Simulation summary

PET-MAD-S 1.6 (machine-learned potential) gives GaAl6Sb4As3 (R3m, #160) a compression modulus of 57 GPa.

PET-OMat-S (machine-learned potential) gives TiAg (Fd-3m) a mean atomic volume of 18 Å³/atom. Experiment gives TiAg (P4/mmm) a volume of 17.17 Å³/atom (diffraction).

r2SCAN gives WRu4NiAl2 (R-3m, #166) a mean density of states in a window of roughly ±0.2 eV centred on E_F of 0.651 states/eV per atom.

HSE06 gives MgGe2Sn2O5 (Cm, #8) a calculated band-gap energy of 2.3 eV.

GLLB-SC gives ordered Si0.5Ge0.5 (P-6m2, #187) ((10-10) plane strained biaxially by -1.5%) a calculated minimum direct band gap of 0.882 eV.

PET-OMat-S (machine-learned potential) gives UCoP2 (I4/mmm, #139) a compression modulus of 125 GPa.

PBEsol+SOC predicts that Mn2CoMg (F-43m, #216) (remark: doubtful) has a total magnetic moment per atom of 0.3 μB/atom.

SevenNet-l3i5 (machine-learned potential) predicts that ScAgLi2 (Fm-3m, #225) has a mean atomic volume of 18 Å³/atom.